Simulation summary

[SevenNet-0 (machine-learned potential)] Ca2 Ge1 Si1 Sr2 (P-4m2), external pressure of 4.5 GPa: volume = 30.3 Å3/atom
[PET-OMat-S (machine-learned potential)] In (I4/mmm), +1% uniaxial strain along [001]: volume = 27.5 Å3/atom; vs experimental value: unstrained In (I4/mmm): volume = 26.02 Å³/atom (diffraction)
[rev-vdW-DF2] Mn1 O6 Pd1 Pt1 (P312): volume = 11.3 Å3/atom
[r²SCAN] InAlB2As4 (I-42m): volume = 19.2 Å3/atom
[HSE] Al2 Ca1 Sb1 (P4/mmm): volume = 22.8 Å3/atom
[r²SCAN] Ag1 Nb1 O4 Zn1 (I-4), ε_biax = -1.5% in the (001) plane: volume = 16.3 Å3/atom
[GGA-PBEsol] Ag3 Co5 Sn4 Zr4 (P-43m): volume = 16.4 Å3/atom
[r²SCAN] Ga2 S3 (Cm): volume = 24.1 Å3/atom; vs experimental value: Ga2 S3 (Cc): volume = 21.34 Å³/atom (294 K, diffraction)
[HSE] Fr2 I3 K1 (P-3m1), ordered, space group P3m1, 33% unlike pairs: volume = 56.7 Å3/atom
[LDA+U] O8 Si1 Sr1 Ta1 V1 (P3): volume = 13.6 Å3/atom
[PET-OMat-S (machine-learned potential)] Li2 Mn1 Se4 Si1 (I-42m), ε_biax = +0.75% in the (001) plane: volume = 23.7 Å3/atom
[MACE-MPA-0 (machine-learned potential)] Co3 Fe3 Pd2 (P4mm), external pressure of 6 GPa: volume = 12.3 Å3/atom
[vdW-DF3-opt2] C16H12O2Se9 (P-1): volume = 13.6 Å3/atom
[r²SCAN+D3(BJ)] Nb1 S6 Se4 Sn4 (P3m1): volume = 23.5 Å3/atom
[r²SCAN] Bi2 Hg1 Sn1 (Fm-3m): volume = 28.8 Å3/atom
[GGA-PBEsol] Ag3TlGa2Te6 (I-4): volume = 31.3 Å3/atom
[SevenNet-0 (machine-learned potential)] Ag2 Hg1 S3 Se1 Sn1 (Pc): volume = 27.0 Å3/atom
[HSEsol] Al1 Cr2 Lu1 O6 (R3): volume = 10.0 Å3/atom
[GFN1-xTB (tight binding)] CuAg6 (R-3m), at 10 GPa: volume = 17.1 Å3/atom
[PET-OMat-S (machine-learned potential)] Co4 Sb3 Sn1 Ti8 (Cm): volume = 17.2 Å3/atom
[GGA-PBEsol] Hf2 O7 Pb1 Zr1 (P21/m): volume = 14.4 Å3/atom
[GGA-PBEsol] Ge2 N2 O1 (Imm2): volume = 13.8 Å3/atom; vs experimental value: Ge2 N2 O1 (Cmc21): volume = 13.68 Å³/atom (diffraction)
[r²SCAN] SnPb4S2Te3 (I4mm): volume = 31.6 Å3/atom
[GGA-PBEsol] C1 Ru1 (Immm): volume = 10.3 Å3/atom